First-principles data

According to DFT (r2SCAN), ordered CaAs₀.₂₅P₂.₇₅ (P1) (+1% isotropic strain within the (100) plane) has a calculated smallest direct gap of 1.496 eV.
At the B3PW91 level, PbBi2TiO6 (R3) shows a calculated smallest direct gap of 3.980 eV.
At the revM11 level, YScIn₂N₄ (P4/mmm) (+3.6% biaxial strain parallel to (001), zero out-of-plane strain) (remark: doubtful) shows a calculated smallest direct gap of 5.387 eV.
According to hybrid DFT (HSE06), ordered Sn₀.₅Ge₀.₅Se₀.₇₅Te₀.₂₅ (Pm) (+4.5% uniaxial deformation along [010], cell otherwise fixed) has a calculated smallest direct gap of 1.092 eV.
According to hybrid DFT (HSE06), InGa₆P₅As₂ (R3m) (-2.25% uniaxial deformation along [112̄0], cell otherwise fixed) has a calculated smallest direct gap of 1.268 eV, an energy relative to the unstrained cell of 5.488 meV/atom and a uniaxial stress, positive in tension of -3.650 GPa.
At the DFT-PBEsol level, zinc-blende BN (+0.8% isotropic strain within the (110) plane) shows a calculated smallest direct gap of 8.555 eV. In the lab, BN (hexagonal (layered), P63/mmc) shows a smallest direct gap of 6.42 eV (film, 300 K, photocurrent excitation spectroscopy).
At the HSE06+D3(BJ) level, BiSbSeTe2 (P2/m) (+0.75% uniaxial strain along [010]) shows a calculated smallest direct gap of 0.183 eV, an energy relative to the unstrained cell of 0.345 meV/atom and a uniaxial stress, positive in tension of 0.506 GPa.
According to RS-DDH, InGaBAlP₄ (Pm) (-3.6% uniaxial deformation along [001], cell otherwise fixed) has a calculated smallest direct gap of 1.191 eV.